Task: estimate the DFT (r2SCAN) result for Ba3Cu2O5 (space group Cmcm).
Answer: largest atomic moment 0.47 μB and magnetisation 0.00 T

Q: What does r²SCAN+rVV10 give for triclinic GeB2Se5 (space group P-1)?
A: The density is 4.41 g/cm³, the energy above competing phases is 30 meV/atom and the cohesive energy is 3.98 eV/atom.

Q: What does r²SCAN+rVV10 give for cubic Rh4Mn3Ge (space group Im-3m)?
A: The net magnetic moment is 1.66 μB/atom.

Task: estimate the GW (G0W0 from r²SCAN) result for orthorhombic GaLi3P2 (space group Cmce) (start: r²SCAN).
Answer: calculated band gap 2.35 eV
Experimentally, it has a band gap of 2.18 eV (powder, UV-Vis reflectance).

Q: What does DFT (r2SCAN) give for tetragonal CuLiNaOF2 (space group I4/mmm)?
A: The largest atomic moment is 0.57 μB, the magnetisation is 0.00 T and the lead of parallel spins over the best other order is -129 meV per magnetic atom.

Task: estimate the DFT (r2SCAN) result for Ca3N2 (space group P63/mmc).
Answer: electronic permittivity by r2SCAN 5.28

Q: What does r²SCAN+rVV10 give for MgCr2ZrTe5 (space group C2/m)?
A: The net magnetic moment is 0.73 μB/atom.

Q: What does DFT (r2SCAN) give for trigonal Ir5Ni5Ba6Rb4O30 (space group P-3m1) (remark: the magnetic order is undecided)?
A: The largest atomic moment is 1.78 μB, the magnetisation is 0.36 T and the lead of parallel spins over the best other order is 0.0 meV per magnetic atom.

Q: What does DFT (r2SCAN) give for GdInO2 (space group P-3m1)?
A: The volume is 16.8 Å³/atom.

Q: What does DFT (r2SCAN) give for orthorhombic CaMnO3 (calcium manganese oxide) (space group Cmcm)?
A: The bulk modulus is 179 GPa.
Experimentally, CaMnO3 (orthorhombic perovskite, Pnma) has a bulk modulus of 195 GPa (300 K, synchrotron powder XRD in diamond anvil cell).

Task: estimate the DFT (r2SCAN) result for the (100) surface of Zr2(CN2)N2 (space group P21/c).
Answer: surface energy 0.96 J/m2

Task: estimate the r²SCAN+rVV10 result for the (121) surface plane of orthorhombic Al2MgSe4 (space group Pnma).
Answer: surface energy 0.61 J/m2

Q: What does r²SCAN+rVV10 give for cubic BiAuBa2 (space group Fm-3m)?
A: The volume is 35.5 Å³/atom.

Q: What does DFT (r2SCAN) give for tetragonal Ga3Zn2Ge5 (space group I4/mmm)?
A: The volume is 20.1 Å³/atom.

Q: What does r²SCAN+U give for rhombohedral NbCuO3 (space group R3c)?
A: The formation energy is -2.22 eV/atom.

Q: What does DFT (r2SCAN) give for orthorhombic Al2Fe2Ba2Li4As5P (space group Pmm2)?
A: The largest atomic moment is 2.79 μB, the magnetisation is 0.00 T, the size of the spin polarisation at Fermi level is 0.00 % and the lead of parallel spins over the best other order is -362 meV per magnetic atom.